Calculated properties

Within hybrid DFT (HSE06), Ti2Sn [#139] is found to have a heat of formation of -0.3 eV atom⁻¹.

CuSiSO2 [#26] was studied in rVV10 (remark: doubtful: the k-mesh, or the interpolation on it, may be too coarse), where its maximum local spin moment equals 0.235 μ_B.

Bi2O2S [#58] (+1% uniaxial strain along [001], other dimensions held) was studied in hybrid DFT (HSE06), where its calculated E_g (direct) equals 2.058 eV.

Mg3Cd3Se5Te [#156] (-0.8% uniaxial strain along [0001]) was studied in DFT (LDA), where its volume per atom equals 28 A^3/atom.

MgHgTe2 [#115] (-1% biaxial strain in the (001) plane) was studied in B3LYP+SOC, where its wavenumber of the lowest-lying optical phonon at the Brillouin zone centre (negative if imaginary) equals 36.00 cm⁻¹.

As measured, ZrGeO4 (I41/a) has a volume of 10.41 Å³/atom (diffraction). Within DFT-PBEsol, ZrGeO4 [#119] is found to have a volume per atom of 12 A^3/atom.

LiCuGa2Se4 [#82] was studied in r2SCAN+D4, where its mean high-frequency relative permittivity equals 7.112 and its direction-averaged n(0) equals 2.667.

Within r2SCAN+SOC, V5Mo [#123] is found to have a calculated electronic band gap of 0.0 eV.

Within DFT-PBEsol, La2ZrNbGe2 [#71] is found to have a heat of formation of -0.6 eV atom⁻¹.

Within DFT (r2SCAN), In2AlGaB2As6 [#1] (on the lattice of In2AlGaB2P6) is found to have a wavenumber of the lowest-lying optical phonon at the Brillouin zone centre (negative if imaginary) of 48.55 cm⁻¹.

K2YO6I [Fm-3m] (+3% biaxial strain in the (001) plane, other dimensions held) was studied in DFT-PBEsol, where its strain energy equals 21.44 meV atom⁻¹ and its mean biaxial stress (tension positive) equals 7.825 GPa.

W2RhCu [#139] was studied in hybrid DFT (HSE06) (remark: without LO-TO splitting), where its highest optical phonon frequency at Γ equals 224 cm⁻¹.